Computed values

[r2SCANh] full-Heusler FeCo2Ge: formation energy per atom = -0.2 eV atom⁻¹; vs experiment: formation enthalpy = -0.12 eV per atom (give or take 0.022, at 298 K, by direct synthesis calorimetry)
[r2SCAN0] AlRe2 (No. 139): formation energy per atom = -0.4 eV atom⁻¹
[r2SCAN+rVV10] NdAlGe (I41md): formation energy per atom = -0.8 eV atom⁻¹
[BEEF-vdW] AlNb4C3 MAX phase: formation energy per atom = -0.6 eV atom⁻¹